{"formula": "ordered GaP0.625As0.375", "sg": "P3m1, No. 156", "xc": "HSE06 hybrid DFT", "theoretical widest band gap in the vicinity of the Fermi level [eV]": 1.692, "theoretical gap between the highest occupied and lowest unoccupied levels [eV]": 1.692}
{"formula": "Ba2PbB6O12", "sg": "R-3", "case": "neutral B vacancy, 42-atom cell", "xc": "r2SCAN meta-GGA", "net spin magnetic moment per cell [Bohr magnetons]": 1, "largest on-site spin moment [Bohr magnetons]": 0.445}
{"formula": "Fe3Al4", "sg": "C2/m, No. 12", "xc": "r2SCAN meta-GGA", "electronic density of states near the Fermi level (within about 0.4 eV) [states/eV per atom]": 0.394, "spin polarization near E_F [%]": -29.16, "largest on-site spin moment [Bohr magnetons]": 2.308}
{"formula": "Ti4IrAu (110) surface", "sg": "P4/mmm, No. 123", "case": "8.6 Å thick layer", "xc": "GAM", "workfunction [eV]": 3.90}
{"formula": "NiIn2Te4", "sg": "I-4, No. 82", "xc": "DFT-LDA", "electronic density of states near the Fermi level (within about 0.4 eV) [states/eV per atom]": 0.734}
{"formula": "Mg2Cd4HgSe7", "sg": "R3m, No. 160", "xc": "HSE06 hybrid DFT", "theoretical widest band gap in the vicinity of the Fermi level [eV]": 1.192, "theoretical gap between the highest occupied and lowest unoccupied levels [eV]": 1.192}
{"formula": "3R-AgInO2", "case": "rhodium substitutional on silver, substituted fraction x = 1/7", "xc": "WC", "net spin magnetic moment per cell [Bohr magnetons]": 2.074, "largest on-site spin moment [Bohr magnetons]": 1.504}
{"formula": "Ba2V3O9", "sg": "P21", "case": "Se substituting for O (site 9 of 9), 1 in 18", "xc": "LC-ωPBE", "theoretical widest band gap in the vicinity of the Fermi level [eV]": 8.031, "theoretical gap between the highest occupied and lowest unoccupied levels [eV]": 8.031, "net spin magnetic moment per cell [Bohr magnetons]": 2, "largest on-site spin moment [Bohr magnetons]": 0.791}
{"formula": "NaHF2 (001) surface", "sg": "Pnnm, No. 58", "case": "10.3 Å thick layer", "xc": "DFT (PBEsol)", "IP [eV]": 8.19}
{"formula": "In3PAsSb", "sg": "Pm, No. 6", "case": "silicon substitutional on arsenic (site 1 of 2), substituted fraction x = 1/4", "xc": "DFT-LDA", "theoretical gap between the highest occupied and lowest unoccupied levels [eV]": 0.000}
{"formula": "ZrTi2Pd3GeSi2", "sg": "Cm, No. 8", "xc": "WC", "theoretical E_gap [eV]": 0.73}
{"formula": "AlCu (010) surface", "sg": "P2_1/m, No. 11", "case": "11.9 Å thick layer", "xc": "DFT-LDA", "electronic density of states near the Fermi level (within about 0.2 eV) [states/eV per atom]": 0.308}
{"formula": "CuAgO2", "sg": "I4_122, No. 98", "xc": "SevenNet-0 (machine-learned potential)", "B_0 [GPa]": 117, "observed": "CuAgO2 (C2/m): bulk modulus = 118.2 GPa (high-pressure X-ray powder diffraction to 36 GPa)"}
{"formula": "Au2Cu3InSn6", "sg": "P-3m1, No. 164", "xc": "WC", "theoretical E_gap [eV]": 0.00}
{"formula": "Ge2Bi3SbTe8", "sg": "Pm, No. 6", "xc": "r2SCAN+rVV10", "calculated density [g cm⁻³]": 7.034, "avg. NN distance r_NN [angstrom]": 2.991, "a [angstrom]": 7.486, "unit cell dimension b [angstrom]": 4.318, "lattice parameter c [angstrom]": 14.20, "β (conventional cell) [deg]": 100.0}
{"formula": "ordered In0.2Ga0.8P0.2As0.8", "sg": "R3m, No. 160", "xc": "PET-OMat-S+D3(BJ) (machine-learned potential)", "remark": "without LO-TO splitting", "top zone-centre optical mode [cm^-1]": 353}
{"formula": "Ag5Al6", "sg": "C2/m, No. 12", "xc": "r2SCAN+SOC", "electronic density of states near the Fermi level (within about 0.4 eV) [states/eV per atom]": 0.279}
{"formula": "BaMg3Ga2", "sg": "C2/m, No. 12", "xc": "HSE06 hybrid DFT", "electronic density of states near the Fermi level (within about 0.4 eV) [states/eV per atom]": 0.388}
{"formula": "Cd2TiO4", "sg": "P4322", "xc": "MACE-MPA-0 (machine-learned potential)", "formation energy from the elements [eV atom⁻¹]": -2.05}
{"formula": "BaCo2Ga9", "sg": "P6/mmm", "case": "neutral H interstitial, 24-atom cell, from the pure elements", "xc": "vdW-DF-cx", "remark": "doubtful: it includes the strain energy of another functional's geometry", "formation enthalpy [eV]": 0.34}
{"formula": "Au5Zn4Al", "sg": "P4/mmm, No. 123", "case": "nickel substitutional on zinc (next to 1 Al, 8 Au and 5 Zn), substituted fraction x = 1/16", "xc": "r2SCAN meta-GGA", "remark": "doubtful: the k-mesh, or the interpolation on it, may be too coarse", "a [angstrom]": 3.218, "lattice parameter c [angstrom]": 15.07}
{"formula": "Lu4PdAuCu2", "sg": "Pm, No. 6", "xc": "DFT (PBEsol)", "B_0 [GPa]": 93}
{"formula": "Ti2Mn2NiRuAl2", "sg": "P-4m2, No. 115", "xc": "DFT (PBEsol)", "V/N [A^3/atom]": 12.8}
{"formula": "Co4PdAl5", "sg": "P4/mmm", "xc": "BEEF-vdW", "electronic density of states near the Fermi level (within about 0.2 eV) [states/eV per atom]": 0.366}
{"formula": "BaEu2NiO5", "sg": "Immm, No. 71", "xc": "r2SCAN meta-GGA", "net spin moment [μ_B/atom]": 1.56}
{"formula": "MgHgZn2Te4", "sg": "I-4", "case": "B substituting for Zn (site 1 of 2), 1 in 8", "xc": "r2SCAN+rVV10", "theoretical widest band gap in the vicinity of the Fermi level [eV]": 0.887, "theoretical gap between the highest occupied and lowest unoccupied levels [eV]": 0.000}
{"formula": "NbPd8", "sg": "I4/mmm, No. 139", "xc": "rev-vdW-DF2", "remark": "doubtful: it includes the strain energy of another functional's geometry", "formation energy from the elements [eV atom⁻¹]": -0.29}
{"formula": "Mn3Rh (111) surface", "sg": "Pm-3m, No. 221", "case": "10.3 Å thick layer", "xc": "PET-OMat-S (machine-learned potential)", "E_surf [J/m²]": 2.15}
{"formula": "MgAgCl3", "sg": "P21/m", "case": "(010) surface, 13.0 Å film", "xc": "HSE06 hybrid DFT", "theoretical E_gap [eV]": 4.38}
{"formula": "Sc4Ag2ZnGa (11-20) surface", "sg": "R-3m, No. 166", "case": "11.8 Å thick layer", "xc": "MACE-MPA-0 (machine-learned potential)", "E_surf [J/m²]": 1.15}
{"formula": "CsHg2GaTe4", "sg": "I222, No. 23", "xc": "DFT (PBEsol)", "hole effective mass m_h* harmonically averaged over directions [m_e]": 0.748, "arithmetic mean of the Voigt and Reuss shear moduli [GPa]": 7.16, "Hill-averaged Young's modulus [GPa]": 18.37, "Voigt-Reuss-Hill Poisson ratio ν_VRH": 0.283, "polycrystalline longitudinal sound velocity [km s⁻¹]": 1.953}
{"formula": "SnSi13", "sg": "I-4m2, No. 119", "case": "neutral hydrogen interstitial defect, in the tin-rich limit, using a cell of 28 atoms", "xc": "optB88-vdW", "remark": "doubtful: it includes the strain energy of another functional's geometry", "formation enthalpy [eV]": 1.49}